LuCu2As2 (P-3m1) / LDA+U / theoretical band gap 0.00 eV
ordered LaCd0.5Zn0.5PO (P-4m2, tetragonal) / GGA-PBEsol / theoretical band gap 0.86 eV
CrCu2Pd (Fm-3m, cubic) / GGA-PBEsol (remark: not the ground state) / theoretical band gap 0.00 eV
SrCu2O2 (I4_1/amd, tetragonal) / r²SCAN+D4 / theoretical band gap 2.14 eV [experimental value: band gap 3.3 eV]
mercury telluride (HgTe) (P6_3/mmc, hexagonal), at 0.5 GPa / HISS (remark: doubtful: it relaxed to a cell whose proportions differ from the given one's by over 8%) / theoretical band gap 0.00 eV [experimental value: HgTe (F-43m) at ambient pressure: band gap 0.0 eV (300 K)]
BaNiSnGe2 (I4mm, tetragonal) / GGA-PBEsol / theoretical band gap 0.00 eV
SrPb2 (P2_1/m, monoclinic) / r²SCAN / theoretical band gap 0.00 eV
C4H5N3O2 (P1, triclinic), at 1.5 GPa / rVV10 (remark: doubtful: it relaxed to a cell whose proportions differ from the given one's by over 8%) / theoretical band gap 1.81 eV
cesium iodate (CsIO3) (R3m, rhombohedral), -0.8% isotropic strain within the (0001) plane / mBJ / theoretical band gap 3.88 eV [experimental value: unstrained CsIO3 (R3m): band gap 4.2 eV (powder)]
CF5NS2 (P-1, triclinic) / r²SCAN0 / theoretical band gap 5.71 eV
cubic diamond (carbon) / GGA-PBEsol / theoretical band gap 4.02 eV [experimental value: band gap 5.48 eV (diamond, 298 K)]
K2NaLaF6 (I4/m, tetragonal), -0.75% isotropic strain within the (001) plane / GGA-PBEsol / theoretical band gap 6.18 eV